Calculated properties

compound; space group; system; theory; remark; result; measured
Pb2SnHfS6; Amm2; -; MACE-MPA-0 (machine-learned potential); "doubtful: it relaxed to a cell whose proportions differ from the given one's by over 8%; without LO-TO splitting"; highest phonon wavenumber at q = 0 (without LO–TO splitting) 337 cm⁻¹; -
Cd5ZnO6; P-3m1; +1.5% biaxial strain in the (0001) plane; PBEsol+D3; -; calculated band-gap energy 0.00 eV; Cd5ZnO6 (alloy, Fm-3m): band gap 1.09 eV (film, ARPES)
Rb2P3; Fmmm; lattice fixed to that of Rb2As3; PBE; -; B0 7 GPa; -
PtNi4Al5; P4/mmm; -; r²SCAN; -; electronic density of states near the Fermi level (within about 0.2 eV) 0.399 states/eV per atom; -